Computed values

TlLa3C (#221) was studied in PET-OMAD-S (machine-learned potential) (remark: without LO-TO splitting), where its highest-frequency Γ mode without LO–TO splitting equals 113 cm^-1. Within hybrid DFT (HSE06), TiO (#189) (remark: without LO-TO splitting) is found to have a highest-frequency Γ mode without LO–TO splitting of 605 cm^-1. Cu2MgSiSe4 (#121) was studied in MACE-MPA-0 (machine-learned potential) (remark: without LO-TO splitting), where its highest-frequency Γ mode without LO–TO splitting equals 377 cm^-1. Within hybrid DFT (HSE06), PdSr (#166) (constrained to the SrCu lattice) (remark: without LO-TO splitting) is found to have a highest-frequency Γ mode without LO–TO splitting of 229 cm^-1. Within rVV10, CdZnTe2 (#156) (remark: without LO-TO splitting) is found to have a highest-frequency Γ mode without LO–TO splitting of 185 cm^-1. Al3PdZr2 (#166) (uniaxially strained by +1.5% along [1-100]) was studied in hybrid DFT (HSE06) (remark: without LO-TO splitting), where its highest-frequency Γ mode without LO–TO splitting equals 439 cm^-1. Within DFT (PBEsol), SnGe3O8 (#10) (remark: without LO-TO splitting) is found to have a highest-frequency Γ mode without LO–TO splitting of 794 cm^-1. Within hybrid DFT (HSE06), InTi2LuC (#123) (remark: without LO-TO splitting) is found to have a highest-frequency Γ mode without LO–TO splitting of 619 cm^-1. PdRb2O2 (#36) was studied in DFT (PBEsol) (remark: without LO-TO splitting), where its highest-frequency Γ mode without LO–TO splitting equals 521 cm^-1. Within PET-OMAD-S (machine-learned potential), InAgSe2 (#166) (uniaxially strained by +0.75% along [1-100]) (remark: without LO-TO splitting) is found to have a highest-frequency Γ mode without LO–TO splitting of 157 cm^-1. As measured, unstrained InAgSe2 (I-42d) has a highest zone-centre phonon of 219 cm⁻¹ (single crystal, polarised far-infrared reflectivity at room temperature). Sn3Ge8C (P3m1) was studied in DFT (r2SCAN) (remark: without LO-TO splitting), where its highest-frequency Γ mode without LO–TO splitting equals 594 cm^-1. Within Stillinger-Weber (force field), Cd5ZnSSe5 (R3) (-1% biaxial strain in the (0001) plane) (remark: without LO-TO splitting) is found to have a highest-frequency Γ mode without LO–TO splitting of 358 cm^-1.